Computed values

formula & symmetry & theory & result & lab value \\
\hline
Hf3Se4 & C2/m & r2SCAN & width of the hyperbolic frequency range 0.12 eV; average interband contribution to Im(ε) in the 800–2500 nm range 22 & - \\
Pt$_{15}$CuZn$_4$ & P4/mmm & r2SCAN & average interband contribution to Im(ε) in the 800–2500 nm range 46 & - \\
Ru3Rh & Pmmn & r2SCAN & reflectance (λ = 450 nm) 73 %; reflectance (λ = 550 nm) 73 %; reflectance (λ = 633 nm) 70 %; reflectance (λ = 650 nm) 70 % & - \\
Sr$_3$TaAs$_4$ & Pnma & r2SCAN+rVV10 & closest Ta–As contact distance 2.40 Å; closest Sr–As contact distance 3.04 Å & - \\
Mg2PdSn2 & C2/m & r2SCAN & main component V$_{zz}$ of the EFG tensor at Pd -4.19 ×10²¹ V/m²; EFG asymmetry parameter η at the Pd site 0.05; unsigned quadrupole coupling constant (QCC) of Pd 66.9 MHz; highest Pd NQR frequency 20.1 MHz & - \\
SrCuF$_5$ & C2/c & r2SCAN & hole effective mass along b 4.6 m₀; m$_h$* (⊥ bc plane) 13 m₀ & - \\
Cs2LiAlBr6 & Fm-3m & r2SCAN+rVV10 shifted to the HSE06 gap & long-wavelength index of refraction 1.85; high-frequency dielectric constant 3.44; RI at 589 nm 1.89; Abbe no. 32; E$_{onset}$ (direct absorption, α = 1/μm) 4.01 eV; calculated offset of the absorption onset above the band gap 0.42 eV & - \\
LaTcSiN & P4/nmm & r2SCAN & Im ε$_{inter}$ at ħω = 3 eV 15; Im ε$_{inter}$ at ħω = 5 eV 6.6 & - \\
K$_2$HgThI$_6$ & R3 & r2SCAN+rVV10 & average partial charge on potassium by Bader partitioning 0.84 e; average partial charge on mercury by Bader partitioning -0.04 e; average partial charge on thorium by Bader partitioning 2.25 e; average partial charge on iodine by Bader partitioning -0.65 e & - \\
Rb$_2$MoS$_4$ & Pnma & r2SCAN+rVV10 shifted to the HSE06 gap & calculated offset of the absorption onset above the band gap 0.15 eV; E$_{onset}$ (direct absorption, α = 10/μm) 2.69 eV; α$_{dir}$(589 nm) 0.00 per μm; ideal solar cell efficiency for a 0.5 μm thick absorber with direct absorption only 13.2 % & - \\
CaZr$_2$TeO$_8$ & Cmmm & r2SCAN & 4d orbital population per Zr atom (occupied states) 1.7; DOS-weighted average of E − E$_{VBM}$ over occupied Zr 4d states -3.16 eV; 5s orbital population per Te atom (occupied states) 0.7; DOS-weighted average of E − E$_{VBM}$ over occupied Te 5s states -9.54 eV; 5p orbital population per Te atom (occupied states) 1.2; DOS-weighted average of E − E$_{VBM}$ over occupied Te 5p states -5.62 eV & - \\
La2Ni3CuP4 & P-4m2 & r2SCAN & bulk modulus K 131 GPa & - \\
Sr$_4$ZnIn & P4/mmm & r2SCAN & volume 39 Å3/atom & - \\
Zr$_3$AuZn$_3$ & Imm2 & r2SCAN & nearest-neighbour spacing d(Zn–Zn) 2.51 Å; closest Au–Zn contact distance 2.56 Å; closest Zr–Zn contact distance 2.88 Å & - \\
LiScSi$_2$O$_6$ pyroxene & C2/c & r2SCAN & energy separation between the two highest valence bands 0.00 eV & - \\
Ca$_4$LaSe$_5$ & I4/mmm & r2SCAN+rVV10 & reflectance (λ = 450 nm) 16 %; reflectance (λ = 550 nm) 13 %; reflectance (λ = 633 nm) 11 %; reflectance (λ = 650 nm) 11 % & - \\
RbSrH2F & P4/mmm & r2SCAN & energy separation between the two highest valence bands 0.00 eV & - \\
LaAuIn$_6$ & P4/mmm & r2SCAN & width of the hyperbolic frequency range 0.00 eV; average interband contribution to Im(ε) in the 800–2500 nm range 44 & - \\
V$_4$Pt$_5$Zn & P4/mmm & r2SCAN & highest spin moment in any atom-centred sphere 1.18 μB & - \\
URuH$_6$ & R-3m & r2SCAN & magnitude of the U spin magnetic moment with spin-orbit coupling 1.70 μB; net spin magnetisation including spin-orbit coupling 1.91 μB per formula unit & - \\
Cs$_2$Pb$_3$S$_4$ & C2/c & r2SCAN+rVV10 & DOS-weighted average of E − E$_{VBM}$ over occupied S 3p states -1.78 eV & - \\
AgAu$_7$Ga$_2$ & I4/mmm & r2SCAN & DOS at the Fermi level 0.31 per eV per atom & - \\
YAl$_3$Ge$_3$ & R-3 & r2SCAN & reflectance (λ = 450 nm) 52 %; reflectance (λ = 550 nm) 46 %; reflectance (λ = 633 nm) 44 %; reflectance (λ = 650 nm) 45 % & - \\
Nd$_4$Os$_6$O$_{19}$ & I23 & r2SCAN & formation enthalpy -2.0 eV per atom & - \\
Y$_6$Cu$_5$Ag & Cmmm & r2SCAN & average partial charge on yttrium by Bader partitioning 1.52 e; average partial charge on copper by Bader partitioning -1.51 e; average partial charge on silver by Bader partitioning -1.58 e & - \\
hexagonal CoO & - & r2SCAN+U & rate of change of the band gap with pressure 0.8 meV/GPa; calculated slope of E$_g$ versus the natural logarithm of volume -0.12 eV; calculated rate of change of the minimum vertical gap with the natural logarithm of volume -0.12 eV; volume dependence of the magnetic moment, ∂ln m/∂ln V 0.18; bulk modulus 144 GPa & CoO (Fm-3m): bulk modulus = 190.5 GPa (powder, high-pressure X-ray diffraction) \\
Rb$_2$AgBi & Cmcm & r2SCAN+rVV10 & energy above the hull (EAH) 0.0 meV per atom; E$_{coh}$ 2.23 eV per atom; volumetric mass density 5.27 g cm⁻³; SOC-corrected formation energy -0.376 eV per atom & - \\
Ca$_3$ScHf$_2$P$_6$ & C2/m & r2SCAN & reflectance (λ = 450 nm) 33 %; reflectance (λ = 550 nm) 40 %; reflectance (λ = 633 nm) 39 %; reflectance (λ = 650 nm) 39 % & - \\
NaTmBr$_4$ & P2/m & r2SCAN+rVV10 & conduction-band effective mass along b 0.35 m₀; conduction-band effective mass 6° off the bc-plane normal 7.6 m₀; conduction-band effective mass at 6° from the c axis 30 m₀ & - \\
LiYb4AuO8 & Cmmm & r2SCAN & closest Li–O contact distance 1.89 Å; closest Au–O contact distance 1.96 Å; closest Yb–O contact distance 2.23 Å & - \\
SrAl2SnSi & P3m1 & r2SCAN & partial DOS of Sr 4d states at E$_F$ per eV and Sr atom 0.15; partial DOS of Al 3p states at E$_F$ per eV and Al atom 0.079; partial DOS of Sn 5s states at E$_F$ per eV and Sn atom 0.013; partial DOS of Sn 5p states at E$_F$ per eV and Sn atom 0.17; partial DOS of Si 3p states at E$_F$ per eV and Si atom 0.097 & - \\
MnNiCu$_2$ & I4/mmm & r2SCAN & width of the hyperbolic frequency range 0.00 eV; average interband contribution to Im(ε) in the 800–2500 nm range 18 & - \\